Calculated properties

Pt2LuGe [No. 62] by r²SCAN => ΔH_f -1.07 eV/atom
CrSe2 [P-3m1], no spin by r2SCAN+rVV10 => ΔH_f -0.30 eV/atom
Au32O [Pm-3m], no spin by r²SCAN => ΔH_f 0.05 eV/atom
NaLa(CO3)2 [Pmc21] by r²SCAN => ΔH_f -2.31 eV/atom
Ti2AsTe2 [R-3m] by optB86b-vdW => ΔH_f -0.83 eV/atom
Ga3Ca3N5 [No. 2] by r²SCAN => ΔH_f -0.84 eV/atom
TiIn4O8 [No. 12] by HSE => ΔH_f -1.89 eV/atom
V3MgO7 [No. 62] by r2SCAN+U => ΔH_f -2.57 eV/atom
ZnLa2O4 [No. 64] by HSE => ΔH_f -2.87 eV/atom
Mo3Zn2O8 [No. 186] by r2SCAN+U => ΔH_f -1.85 eV/atom
InLa2O2 [No. 139] by r²SCAN => ΔH_f -2.66 eV/atom
BaMgGe [P4/nmm] by r²SCAN => ΔH_f -0.65 eV/atom
Ni3Si4 [No. 166] by r²SCAN => ΔH_f -0.37 eV/atom
Al12Li [No. 139] by r²SCAN => ΔH_f 0.07 eV/atom
Nb3Te2 [No. 139] by optB86b-vdW => ΔH_f -0.34 eV/atom
laihunite (Fe3Si2O8) by r2SCAN+U => ΔH_f -2.28 eV/atom
B2 GaRh by revTPSS => ΔH_f -0.77 eV/atom [experiment: formation enthalpy = -146 kJ/mol (give or take 0.024, by direct synthesis calorimetry)]
CdBaPF [No. 129] by r2SCAN+rVV10 => ΔH_f -2.08 eV/atom
TcZr7Hf8O32 [No. 1] by r²SCAN => ΔH_f -3.60 eV/atom
Sn2Sb2Te5 [P-3m1] by r2SCAN+rVV10 => ΔH_f -0.20 eV/atom
Al3Hf2C4 [No. 194] by LDA => ΔH_f -0.56 eV/atom
AgMn4Ti5 [No. 123] by r²SCAN => ΔH_f -0.10 eV/atom
BiInTeO6 [P-31c] by r²SCAN => ΔH_f -1.42 eV/atom
NiSrGe2 [No. 63] by r²SCAN => ΔH_f -0.55 eV/atom